DFT results

Calculations on Al3RbC5 in Amm2 with DFT (PBEsol) yield a calculated density of 1.976 g/cm^3, an average nearest-neighbor distance of 1.786 Å, a cell length a of 6.029 Å, a unit-cell parameter b of 5.028 Å, a c lattice constant of 12.55 Å and a ⟨d⟩ from the Al site to its 3 NNs of 2.188 Å.
With PBE+D3(BJ), we obtain for Ga2TeSe in R3m (remark: doubtful) a calculated density of 5.287 g/cm^3.
With DFT (PBE), we obtain for Ba2Au3Sb3O8 in R32 a calculated density of 8.467 g/cm^3, an average nearest-neighbor distance of 2.268 Å, a cell length a of 9.068 Å, a c lattice constant of 11.23 Å and a ⟨d⟩ from the Sb site to its 4 NNs of 2.243 Å.
Calculations on ordered Hf0.5Ti0.5Si0.5Ge0.5 in Pmmm with DFT (PBE) yield a calculated density of 8.015 g/cm^3, an average nearest-neighbor distance of 2.699 Å, a cell length a of 3.809 Å, a unit-cell parameter b of 3.826 Å, a c lattice constant of 4.650 Å and a ⟨d⟩ from the Hf site to its 12 NNs of 2.905 Å.
Calculations on YGaSc2B2N6 in C2 (at 2 GPa) with DFT (PBE) yield a calculated density of 3.952 g/cm^3, an average nearest-neighbor distance of 1.709 Å and a ⟨d⟩ from the B site to its 6 NNs of 2.228 Å.
Calculations on SnZnN2 in R3m with DFT (PBEsol) yield a calculated density of 6.508 g/cm^3, an average nearest-neighbor distance of 2.039 Å, a cell length a of 3.383 Å, a c lattice constant of 16.38 Å and a Sn-site bond distance averaged over the first neighbor shell of 2.019 Å.
Calculations on ordered Ga0.5Al0.5As0.5Sb0.5 in P3m1 with DFT (PBEsol) yield a calculated density of 4.713 g/cm^3, an average nearest-neighbor distance of 2.517 Å, a cell length a of 4.167 Å, a c lattice constant of 6.875 Å and a ⟨d⟩ from the As site to its 4 NNs of 2.511 Å.
Calculations on Ti2ZrN3 in P-3m1 (ordered P3m1 structure with 17% unlike-atom pairs) with DFT (PBEsol) yield a calculated density of 6.259 g/cm^3, an average nearest-neighbor distance of 2.151 Å, a cell length a of 3.060 Å and a c lattice constant of 14.99 Å.
With DFT (PBE), we obtain for Cd2SSe in P3m1 a calculated density of 5.037 g/cm^3, an average nearest-neighbor distance of 2.597 Å, a cell length a of 4.275 Å, a c lattice constant of 20.98 Å and a ⟨d⟩ from the Cd site to its 4 NNs of 2.621 Å.
Measurements on AlAu (distorted MnP (B31) type, P21/m) find a density of 11 g/cm³ (X-ray density, Guinier X-ray diffraction). With DFT (PBE), we obtain for AlAu in R-3m a calculated density of 10.60 g/cm^3, an average nearest-neighbor distance of 2.715 Å, a cell length a of 3.185 Å, a c lattice constant of 11.99 Å and a minimum nearest-neighbour distance for Au of 2.715 Å.
With DFT (PBEsol), we obtain for Ru2BiScO6 in P4/mmm a calculated density of 7.830 g/cm^3, an average nearest-neighbor distance of 2.071 Å, a cell length a of 5.676 Å, a c lattice constant of 3.634 Å and a ⟨d⟩ from the Ru site to its 6 NNs of 1.966 Å.
With DFT (PBEsol), we obtain for ordered BaZr0.5Ti0.5O3 in Fm-3m a calculated density of 6.217 g/cm^3, an average nearest-neighbor distance of 2.176 Å, a cell length a of 8.166 Å and a ⟨d⟩ from the Zr site to its 6 NNs of 2.100 Å.
With DFT (PBE), we obtain for AgCaOF in P4/nmm a calculated density of 5.238 g/cm^3, an average nearest-neighbor distance of 2.424 Å, a cell length a of 3.731 Å, a c lattice constant of 8.333 Å and a ⟨d⟩ from the Ca site to its 4 NNs of 2.315 Å.
With DFT (PBEsol), we obtain for Ti3Si3N8 in R3 a calculated density of 3.653 g/cm^3, an average nearest-neighbor distance of 1.783 Å, a cell length a of 9.484 Å, a c lattice constant of 5.950 Å and a ⟨d⟩ from the Ti site to its 4 NNs of 1.896 Å.
Experimentally, NiAl (Pm-3m) has a density of 5.9 g/cm³ (B2) and a = 2.887 Å (298 K). Calculations on B2 NiAl in Pm-3m with DFT (PBEsol) yield a calculated density of 6.067 g/cm^3, an average nearest-neighbor distance of 2.479 Å, a cell length a of 2.862 Å and a ⟨d⟩ from the Ni site to its 14 NNs of 2.643 Å.
With r2SCAN meta-GGA, we obtain for NaSrIn3P4 in P-43m (+1% biaxial strain in the (001) plane) a calculated density of 3.821 g/cm^3, an average nearest-neighbor distance of 2.664 Å, a min. Na–1NN distance of 2.606 Å, a maximum first-shell Na–neighbour separation r_max of 2.606 Å and a lattice strain perpendicular to the (001) planes of -1.021 %.
With DFT (PBEsol), we obtain for Al7P4As2Sb in Cm a calculated density of 3.116 g/cm^3, an average nearest-neighbor distance of 2.401 Å, a cell length a of 13.18 Å, a unit-cell parameter b of 3.979 Å, a c lattice constant of 11.94 Å and a conventional unit-cell parameter β of 95.69 deg.
Experimentally, unstrained BN (c-BN, F-43m) has a density of 3.487 g/cm³ (298 K). Calculations on c-BN (biaxially strained by -2% in the (001) plane) with DFT (PBE) yield a calculated density of 3.575 g/cm^3, an average nearest-neighbor distance of 1.553 Å, a min. N–1NN distance of 1.553 Å, a maximum first-shell N–neighbour separation r_max of 1.553 Å and a lattice strain perpendicular to the (001) planes of 0.853 %.
With DFT (PBE), we obtain for CoAgOS in R3m a calculated density of 6.728 g/cm^3, an average nearest-neighbor distance of 2.208 Å, a cell length a of 3.103 Å, a c lattice constant of 19.08 Å and a ⟨d⟩ from the Co site to its 6 NNs of 2.111 Å.
As measured, Ru2MnSi (Fm-3m) has a = 5.887 Å (powder). Calculations on L21 Ru2MnSi with DFT (PBEsol) (remark: not the ground state) yield a calculated density of 9.476 g/cm^3, an average nearest-neighbor distance of 2.532 Å, a cell length a of 5.847 Å and a ⟨d⟩ from the Ru site to its 8 NNs of 2.532 Å.
Calculations on Ag2SiTe3 in Cc with DFT (PBEsol) yield a calculated density of 5.911 g/cm^3, an average nearest-neighbor distance of 2.590 Å, a cell length a of 7.463 Å, a unit-cell parameter b of 13.29 Å, a c lattice constant of 7.450 Å and a conventional unit-cell parameter β of 107.6 deg.
Calculations on ordered Cs0.75Rb0.25Cl in Cmmm (ordered Cmmm structure with 42% unlike-atom pairs) with DFT (PBE) yield a calculated density of 3.612 g/cm^3, an average nearest-neighbor distance of 3.570 Å, a cell length a of 8.319 Å, a unit-cell parameter b of 16.63 Å and a c lattice constant of 8.319 Å.
With DFT (PBEsol), we obtain for RuNiSi2 in Pmc21 a calculated density of 7.129 g/cm^3, an average nearest-neighbor distance of 2.331 Å, a cell length a of 3.003 Å, a unit-cell parameter b of 6.042 Å, a c lattice constant of 5.545 Å and a ⟨d⟩ from the Ru site to its 6 NNs of 2.424 Å.
In the lab, SnSe2 (trigonal, P-3m1) shows a density of 6.01 g/cm³. With DFT (PBEsol), we obtain for SnSe2 in I4/m a calculated density of 4.973 g/cm^3, an average nearest-neighbor distance of 2.687 Å, a cell length a of 13.76 Å, a c lattice constant of 3.904 Å and a ⟨d⟩ from the Se site to its 3 NNs of 2.710 Å.
With DFT (PBEsol), we obtain for ordered GaAs0.75Sb0.25 in Amm2 a calculated density of 5.368 g/cm^3, an average nearest-neighbor distance of 2.476 Å, a cell length a of 4.087 Å, a unit-cell parameter b of 8.185 Å, a c lattice constant of 11.57 Å and a ⟨d⟩ from the As site to its 4 NNs of 2.479 Å.
Calculations on B2SbN in P-4m2 with DFT (PBEsol) yield a calculated density of 5.551 g/cm^3, an average nearest-neighbor distance of 1.864 Å, a cell length a of 2.710 Å, a c lattice constant of 6.410 Å and a ⟨d⟩ from the Sb site to its 4 NNs of 2.710 Å.
Calculations on VTaN2 in P4/mmm with r2SCAN meta-GGA yield a calculated density of 10.69 g/cm^3, an average nearest-neighbor distance of 2.141 Å, a cell length a of 3.071 Å, a c lattice constant of 4.282 Å and a ⟨d⟩ from the V site to its 6 NNs of 2.161 Å.
Calculations on BiNiRe in F-43m with DFT (PBEsol) yield a calculated density of 13.75 g/cm^3, an average nearest-neighbor distance of 2.611 Å, a cell length a of 6.030 Å and a ⟨d⟩ from the Bi site to its 4 NNs of 2.611 Å.
With DFT (PBEsol), we obtain for NbRuMo2 in Fm-3m a calculated density of 10.47 g/cm^3, an average nearest-neighbor distance of 2.708 Å, a cell length a of 6.255 Å and a ⟨d⟩ from the Ru site to its 8 NNs of 2.708 Å.
With DFT (PBE), we obtain for WTaN2 in P-3m1 a calculated density of 15.48 g/cm^3, an average nearest-neighbor distance of 2.210 Å, a cell length a of 5.772 Å, a c lattice constant of 5.841 Å and a ⟨d⟩ from the W site to its 6 NNs of 2.211 Å.
With DFT (PBEsol), we obtain for Ru2MoTiSi2 in Pmc2_1 a calculated density of 7.992 g/cm^3, an average nearest-neighbor distance of 2.455 Å, a cell length a of 3.880 Å, a unit-cell parameter b of 7.137 Å, a c lattice constant of 6.035 Å and a ⟨d⟩ from the Ru site to its 4 NNs of 2.381 Å.
With rev-vdW-DF2, we obtain for VPt3SSe7 in P3m1 a calculated density of 8.256 g/cm^3, an average nearest-neighbor distance of 2.512 Å, a cell length a of 3.708 Å, a c lattice constant of 20.62 Å and a ⟨d⟩ from the V site to its 6 NNs of 2.511 Å.